Calculated properties

At the DFT-PBE level, Ga2O7PSc (space group Cm) (remark: doubtful: it includes the strain energy of another functional's geometry) shows an energy of mixing from Ga3PO7 and Sc3PO7 in the R3m structure of 1.137 meV/atom.

At the DFT-PBE level, Cd12Se9TeS2 (space group Cm) shows a mean electron mass of 0.06 m_e.

According to rSCAN, GaInTe4Zn (space group I-4) (remark: doubtful) has a mean electron mass of 0.14 m_e.

At the DFT (LDA) level, the ClFLi2 (1 1 0) surface (space group P4/mmm) (16.5 Å thick film) shows an ionization energy of 7.61 eV.

At the DFT (LDA) level, a (10-10)-cut slab of strontium (film thickness ~7 Å) shows a density of states within about 0.2 eV of the Fermi level of 1.344 states/eV per atom.

At the DFT-r2SCAN level, O3PdSr2 (space group Immm) shows a lattice constant a of 3.540 Å, a lattice constant b of 4.005 Å, a lattice constant c of 12.82 Å, a density of 6.022 g/cm³, a mean distance to the nearest neighbour of 2.176 Å and a shortest distance between two atoms of 2.002 Å. As measured, O3PdSr2 (Immm) has a = 3.531 Å (295 K, powder X-ray diffraction, on the paper's own axes) and a density of 6.06 g/cm³ (X-ray density, X-ray powder diffraction).

According to HSE06@PBE, the AlBN2 (11-20) surface (space group P3m1) (12.8 Å thick film) has a calculated band gap of 3.06 eV.

At the DFT-PBEsol level, the Ge2Si3Sn (11-20) surface (space group P3m1) (8.1 Å film with H-terminated surfaces) shows a distance between the film's outermost nuclei other than H of 6.356 Å and a shortest distance between two atoms other than H of 2.348 Å.

At the DFT-PBEsol level, the lead iodide (0 0 1) surface (space group P42/mnm) (11.8 Å thick film) shows an electron affinity of 4.01 eV.

According to DFT-PBE, Cd4MgZnSe2Te4 (space group P3m1) has a hole mass (harmonic mean over directions) of 0.217 m_e.

At the HSE03 level, ordered In0.25Ga0.75N (space group P1) shows a calculated band gap of 1.96 eV. In experiments on In0.25Ga0.75N (alloy, P63mc), the band gap is 2.55 eV (film, 105 nm, 295 K, optical transmission).

At the DFT-HSE06 level, Hg_Al in Al2GaInN4 (space group P-42m) (1 out of 8) shows a calculated widest gap near the Fermi level of 1.552 eV, a net spin moment of the cell of 0.998 μB and a largest spin moment on one atom of 0.142 μB.